When TaFeLaBaO6 in I-4 is calculated with MS2, the formation energy is -2.9 eV/atom.
When Mg2PN3 in Cmce is calculated with PBEsol (remark: doubtful), the directionally averaged hole effective mass (harmonic mean) is 0.916 m_e.
When ZrHf3Sb2As2 in P-3m1 (+3% (10-10) biaxial strain, out-of-plane dimension fixed) is calculated with r²SCAN-L, the computed band gap is 0.0 eV.
We ran GFN1-xTB (tight binding) on AuRh8 in I4/mmm (under biaxial strain of -2% in the (001) plane) and found that its E_strain is 9.313 meV/atom and its half-trace of the in-plane stress tensor (compression negative) is -5.659 GPa.
When inverse perovskite InSc3N is calculated with PET-OMAD-S (machine-learned potential), the atomic volume is 17 Å³/atom. In the lab, it shows a volume of 17.60 Å³/atom (diffraction).
We ran RPA@PBEsol on AlCoCuMn in F-43m (remark: doubtful: it includes the strain energy of another functional's geometry) and found that its formation energy is -0.2 eV/atom.
When chalcopyrite silver thioaluminate (shear strain of +3% between the [110] and [001] directions) is calculated with GW (G₀W₀@PBEsol), the computed direct band gap is 3.010 eV. As measured, unstrained AgAlS2 (chalcopyrite, I-42d) has a band gap of 3.13 eV.
When cinnabar (mercury(II) sulfide) in P3_221 (under 1.5 GPa) is calculated with r²SCAN+D3(BJ), the electron effective mass m* is 0.54 m_e. When HgS (β, F-43m) at ambient pressure is measured, the electron mass is 0.028 m_e.
We ran HSE12 on gallium antimonate in C2/m and found that its computed band gap is 3.8 eV.
We ran HSE06+BSE on NaGaCl3Br in Cc and found that its exciton binding energy (lowest direct state) is 1.505 eV and its refractive index at λ = 589 nm from the Bethe–Salpeter equation is 1.835.
When RuMnSc10 in P-1 is calculated with PBEsol (remark: doubtful: the average over energy may be far from the value at the Fermi level itself, and can even change the other way), the density of states within about 0.4 eV of the Fermi energy is 1.353 states/eV per atom.
When beta-indium(II) selenide (under 1 GPa) is calculated with r²SCAN+D3(BJ), the lowest ω_opt(Γ) (< 0 if imaginary) is 20.79 cm-1.
We ran r2SCAN on Hf3C2Sb in P6_3/mmc (under biaxial strain of -1.5% in the (0001) plane) (remark: doubtful) and found that its E_strain is 7.832 meV/atom.
We ran r²SCAN-L on CuFeTa2 in P4/mmm (lattice parameters set to Hf2FeCu values) (remark: doubtful) and found that its ⟨vF⟩ is 2.329 10⁵ m/s.
We ran HISS on ε-SnAg3 in Pmmn (under biaxial strain of -1% in the (100) plane) and found that its computed band gap is 0.0 eV. In the lab, unstrained SnAg3 (Pmmn) shows a band gap of 0 eV (a metal, no gap).
We ran r²SCAN+rVV10 on Hg4CdZnSe2Te4 in C2 and found that its formation energy is -0.3 eV/atom.
When AuW3 in Pm-3n (ε_[111] = -1.6%, uniaxial) is calculated with HISS, the computed band gap is 0.0 eV.
When Ga2InMgBa in F222 is calculated with vdW-DF2 (remark: doubtful: it includes the strain energy of another functional's geometry), the formation energy is -0.3 eV/atom.
When Au4TaMg3 in P4/mmm is calculated with LDA, the density of states within about 0.2 eV of the Fermi energy is 0.374 states/eV per atom.
When NbRu5CoAl5 in I-4m2 is calculated with PBEsol, the atomic volume is 13 Å³/atom.
We ran r2SCAN on C8H6N2O2S4 in P-1 (at 1.5 GPa) and found that its computed direct band gap is 1.168 eV.
When In3NbO7 in C2221 is calculated with PBEsol, the directionally averaged hole effective mass (harmonic mean) is 1.499 m_e.
We ran PBEsol on uranous-uranic oxide in Cmmm and found that its largest on-site spin moment is 0.598 μ_B.
We ran PBEsol on Zn4CdMgSe6 in P3m1 and found that its atomic volume is 24 Å³/atom.